DFT results

Crystal, Symmetry, Case, Functional, Remark, Result, experiment
Au2AgMg3Ca6, Cmmm, -, DFT-LDA, -, N(E) within ~0.4 eV of EF 0.705 states/eV per atom; energy relative to the composition-weighted average of Ca2MgAu and Ca2MgAg in their P4/mmm forms -1.113 meV/atom, -
GaZnHf4, I422, -, AM05, -, calculated VBM–CBM gap 0.00 eV, -
Fe2Y2CSi2, C2/m, under 6 GPa pressure, DFT (PBEsol), -, V/N 14.4 Å3/atom, -
IrRu2Sc3, P4/mmm, -, DFT (PBEsol), -, frequency of the lowest Γ-point optical mode (negative values denote imaginary frequencies) 83.02 cm⁻¹; e-ph resistivity at 300 K (I ∥ ab) 5.874 uOhm cm; phonon-induced electrical resistivity in the c direction at 300 K 5.475 uOhm cm; total EPC strength λ 0.243; electronic mean free path at T = 300 K 16.39 nm, -
ZnS, P63mc, +2% biaxial strain in the (0001) plane, DFT (PBEsol), without LO-TO splitting, highest optical phonon frequency at Γ 331 cm⁻¹, "unstrained ZnS (F-43m): highest zone-centre phonon 278 cm⁻¹ (at 16 K, by Raman scattering)"
SnTaV2, Cmcm, (001) in-plane biaxial strain of -2.25%, PET-OMat-S (machine-learned potential), without LO-TO splitting, highest optical phonon frequency at Γ 301 cm⁻¹, -
NaCl-type scandium monosulphide, -, +3.6% [110] uniaxial strain, HSE06 hybrid DFT, without LO-TO splitting, highest optical phonon frequency at Γ 332 cm⁻¹, -
Hf2Ge, I4/mcm, -1% uniaxial strain along [110], r2SCAN meta-GGA, without LO-TO splitting, highest optical phonon frequency at Γ 251 cm⁻¹, -
palladium (Pd), R-3m, -, r2SCAN meta-GGA, -, V/N 15.0 Å3/atom, Pd (Fm-3m): volume 14.75 Å³/atom (diffraction)
lutetium sesquisulfide (Lu2S3), R-3, -, RS-DDH, -, calculated min. direct gap 3.963 eV, -
Bi3GaO, Pm-3m, -, DFT (PBEsol), -, V/N 23.8 Å3/atom, -
indium gallium zinc oxide (InGaZnO4), R3m, -, r2SCAN meta-GGA, without LO-TO splitting, highest optical phonon frequency at Γ 648 cm⁻¹, -
WYN3, Pm, -, TASK, -, effective mass of electrons 0.38 m_e, -
1T-stannic sulfide, -, -, r²SCAN+D3(BJ), -, V/N 23.0 Å3/atom, -
K3MgCuBiO6, C2, -, r2SCAN meta-GGA, -, frequency of the lowest Γ-point optical mode (negative values denote imaginary frequencies) -48.78 cm⁻¹, -
NiZn5O6, C2/m, -, PET-OMat-S (machine-learned potential), -, frequency of the lowest Γ-point optical mode (negative values denote imaginary frequencies) 124.3 cm⁻¹, -
SnIn2BeAs2P2, C2, under 3 GPa pressure, PET-OMat-S (machine-learned potential), without LO-TO splitting, highest optical phonon frequency at Γ 565 cm⁻¹, -
CuMoNb2, P4/mmm, -, HSE06 hybrid DFT, -, N(E) within ~0.2 eV of EF 0.694 states/eV per atom; average Fermi velocity 4.121 10⁵ m/s, -
CdPb3Se4, C2/m, (010) in-plane biaxial strain of -1.5%, SevenNet-0 (machine-learned potential), -, E_strain 2.829 meV/atom; average in-plane stress (tensile positive) -1.104 GPa, -
BiScKCsS4, P2/m, -, WC, -, orientationally averaged effective hole mass (harmonic average) 0.804 m_e, -
Al3In5P5As3, P3m1, -, DFT-LDA, -, V/N 23.9 Å3/atom, -
GaInAg4O8, I-4, -, DFT-LDA, -, N(E) within ~0.4 eV of EF 0.473 states/eV per atom, -
Ga6InP7, R3m, under 6 GPa pressure, HSE06 hybrid DFT, -, calculated VBM–CBM gap 1.78 eV, -
ilmenite nickel titanium oxide, R-3, +3% [1-100] uniaxial strain, rigid-ion Morse (force field), not the ground state; without LO-TO splitting, highest optical phonon frequency at Γ 795 cm⁻¹, "unstrained NiTiO3 (R-3): highest zone-centre phonon 705 cm⁻¹ (powder, Raman spectroscopy)"